DFT results

We ran DFT (PBEsol) on Hf3TaC4 in P4/mmm, tetragonal and found that its elastic modulus C33 is 605.7 GPa and its elastic modulus C44 is 191.1 GPa. We ran DFT (PBE) on Ag6SiMoO8 in R3, rhombohedral and found that its elastic modulus C33 is 81.06 GPa, its elastic modulus C44 is 13.39 GPa, its Poisson's ratio (Hill) is 0.386, its vL (polycrystal) is 3.159 km/s, its isotropic aggregate VS is 1.363 km/s and its Debye temperature from elastic constants is 182.7 K. When Ba3ZrSn2O9 in P-3m1, trigonal is calculated with DFT (PBE), the elastic modulus C33 is 256.3 GPa and the elastic modulus C44 is 89.07 GPa. When ZnS (P63mc) is measured, the C33 is 138 GPa (single crystal, ultrasonic) and the C44 is 28.6 GPa. When wurtzite zinc sulphide is calculated with DFT (PBE), the elastic modulus C33 is 133.4 GPa and the elastic modulus C44 is 27.54 GPa. We ran PBE+D3(BJ) on 1T-hafnium disulfide in P-3m1, trigonal and found that its elastic modulus C33 is 44.17 GPa and its elastic modulus C44 is 12.20 GPa. Experimentally, MgSiN2 (Pna21) has a Poisson's ratio of 0.237 (ceramic), a longitudinal speed of sound of 10.33 km/s (polycrystal), a transverse speed of sound of 5.99 km/s (polycrystal) and a Debye temperature of 900 K (polycrystal, from elastic constants). We ran PW91 on chalcopyrite magnesium silicon nitride and found that its elastic modulus C33 is 181.4 GPa, its elastic modulus C44 is 160.4 GPa, its Poisson's ratio (Hill) is 0.264, its vL (polycrystal) is 9.800 km/s, its isotropic aggregate VS is 5.551 km/s and its Debye temperature from elastic constants is 828.3 K. Experiment gives CdTe (zincblende, F-43m) a Poisson's ratio of 0.41, a longitudinal speed of sound of 3.4 km/s (300 K), a transverse speed of sound of 1.7 km/s (300 K) and a Debye temperature of 160 K (calorimetric, low-temperature limit). When wurtzite CdTe in P63mc is calculated with BLYP, the elastic modulus C33 is 59.17 GPa, the elastic modulus C44 is 10.88 GPa, the Poisson's ratio (Hill) is 0.327, the vL (polycrystal) is 3.069 km/s, the isotropic aggregate VS is 1.557 km/s and the Debye temperature from elastic constants is 153.4 K. In the lab, AlAs (F-43m) shows a longitudinal speed of sound of 5.7 km/s (approximate, derived from GaAs/AlAs superlattice line frequencies with elastic model, along growth axis, Raman folded acoustic phonons). In the lab, AlAs (sphalerite, F-43m) shows a microindentation hardness of 5 GPa (50 g load). In the lab, AlAs (zincblende, F-43m) shows a Poisson's ratio of 0.3. We ran RPBE on wurtzite AlAs in P63mc and found that its elastic modulus C33 is 135.3 GPa, its elastic modulus C44 is 31.81 GPa, its Poisson's ratio (Hill) is 0.250, its calculated Vickers hardness (empirical relation) is 5.771 GPa, its vL (polycrystal) is 5.713 km/s and its isotropic aggregate VS is 3.300 km/s. When beta-magnesium arsenide in P-3m1, trigonal is calculated with r2SCAN meta-GGA, the elastic modulus C33 is 101.8 GPa, the elastic modulus C44 is 26.90 GPa, the Poisson's ratio (Hill) is 0.304, the vL (polycrystal) is 5.179 km/s, the isotropic aggregate VS is 2.746 km/s and the Debye temperature from elastic constants is 330.3 K. We ran DFT (PBEsol) on CSi5 in P3m1 and found that its elastic modulus C33 is 266.4 GPa, its elastic modulus C44 is 55.29 GPa, its Poisson's ratio (Hill) is 0.265, its calculated Vickers hardness (empirical relation) is 8.593 GPa, its vL (polycrystal) is 8.361 km/s and its isotropic aggregate VS is 4.726 km/s. As measured, GeTe (R3m) has a Poisson's ratio of 0.27 (resonant ultrasound spectroscopy at room temperature), a longitudinal speed of sound of 3.384 km/s (rhombohedral, ceramic, 300 K, ultrasonic flaw detector), a transverse speed of sound of 1.8 km/s (polycrystal, resonant ultrasound spectroscopy) and a Debye temperature of 205 K (trigonal, distorted NaCl, calorimetric, three-dimensional Debye fit, 50 K to room temperature). When alpha-germanium telluride is calculated with DFT (PBE), the elastic modulus C33 is 37.08 GPa, the elastic modulus C44 is 26.39 GPa, the Poisson's ratio (Hill) is 0.203, the vL (polycrystal) is 3.321 km/s, the isotropic aggregate VS is 2.029 km/s and the Debye temperature from elastic constants is 220.0 K. When wurtzite indium phosphide is calculated with BLYP+D3, the elastic modulus C33 is 117.6 GPa and the elastic modulus C44 is 23.22 GPa.